Calculated properties

r²SCAN predicts that triclinic K3Y3AgMg4GaSe3S9 in #1 has a computed band gap with spin-orbit coupling of 2.33 eV.

r²SCAN gives tetragonal FePt in #129 a volume of 14 Å³/atom. Experimentally, FePt (P4/mmm) has a volume of 13.70 Å³/atom (diffraction).

HSE06 gives triclinic Ca2CoMnSi2O10 in #2 a largest atomic moment of 2.53 μB, a magnetisation of 0.00 T and a lead of parallel spins over the best other order of -36 meV per magnetic atom.

r²SCAN predicts that BaAu5 in P6/mmm has a shear modulus of 18 GPa and a Young's modulus of 52 GPa.

r2SCAN+rVV10 gives rhombohedral YbZrS3 in #148 a density of 5.21 g/cm³, an energy above competing phases of 49 meV/atom and a cohesive energy of 5.54 eV/atom.

r2SCAN+rVV10 predicts that monoclinic Li2H4TeO6 in #12 has a volume of 8 Å³/atom.

r2SCAN+rVV10 gives Ag2MgP2S6 in C2/c a volume of 21 Å³/atom.

HSE06 predicts that InNbO3 in R-3 has a computed least direct gap of 1.67 eV.

HSE06 predicts that monoclinic TlCa5Ge9O24 in #8 has a net moment of 0.0 μB/atom.

r²SCAN predicts that the (11-1) surface plane of monoclinic InSbO4 in #14 has an ionization energy of 7.7 eV.

r²SCAN gives tetragonal KNaSr4Ti4Ta2N12 in #129 a density of 5.24 g/cm³, an energy above competing phases of 38 meV/atom and a cohesive energy of 5.63 eV/atom.

HSE06 gives trigonal YBi3O9 in #162 a computed band gap with spin-orbit coupling of 1.62 eV.

HSE06 predicts that Ca3Sn2O7 in Cmc21 has a computed least direct gap of 4.52 eV, a density of 5.00 g/cm³ and an energy above competing phases of 22 meV/atom.

r²SCAN gives the (10-3) surface plane of triclinic MnFe4Ga in #2 a work function of 4.6 eV.

r²SCAN gives rhombohedral AgCrSe2 in #160 (elements: metals) an energy of the cheapest swap of two unlike atoms of 2.04 eV.

r²SCAN gives CaMgSi in P4/nmm a density of 2.20 g/cm³, an energy above competing phases of 25 meV/atom and a cohesive energy of 3.30 eV/atom.

r²SCAN gives tetragonal KAg3Hg2Ge2S8 in #81 an energy of formation of -0.4 eV/atom.

r²SCAN gives the (100) surface plane of cubic Ti3PtN in #221 a surface energy of 2.2 J/m2.

GGA-PBEsol predicts that the (001) surface plane of tetragonal PaZrBi in #139 has a work function of 3.2 eV.

r²SCAN predicts that the (001) surface plane of orthorhombic Co2NiGe3 in #65 (slab: large) has an adsorption energy of H by r2SCAN of -0.83 eV, an adsorption energy of Cl by r2SCAN of -1.13 eV and an adsorption energy of H less that of Cl by r2SCAN of 0.30 eV.

HSE06 gives orthorhombic Ba2CuO(PO4) in #57 a computed band gap of 3.4 eV.

r2SCAN+rVV10 gives tetragonal NaGaSe2 in #140 an energy of formation of -1.0 eV/atom.

HSE06 with spin-orbit coupling gives cubic Si27As4 in #217 a computed band gap of 1.0 eV.

HSE06+D3 predicts that β-SnS in #63 has a computed least direct gap of 0.96 eV, a computed band gap with spin-orbit coupling of 0.30 eV, a density of 5.54 g/cm³ and an energy above competing phases of 17 meV/atom. In experiments on SnS (GeS type, Pnma), the density is 5.19 g/cm³ (X-ray density, X-ray diffraction). In experiments on SnS (orthorhombic, Pnma), the band gap is 1.07 eV (ceramic). In experiments on SnS (α, orthorhombic), the smallest direct gap is 1.3 eV.